1. O6 Sr2 Ti1 Zr1 (Fm-3m), -2% uniaxial strain along [001]: rigid-ion Morse (force field) energy relative to the unstrained cell 4.062 meV/atom, uniaxial stress, positive in tension -5.115 GPa
2. CsCl-type TiAu: EAM (force field) volume 18.1 Å³/atom; vs expt.: volume 17.23 Å³/atom (diffraction)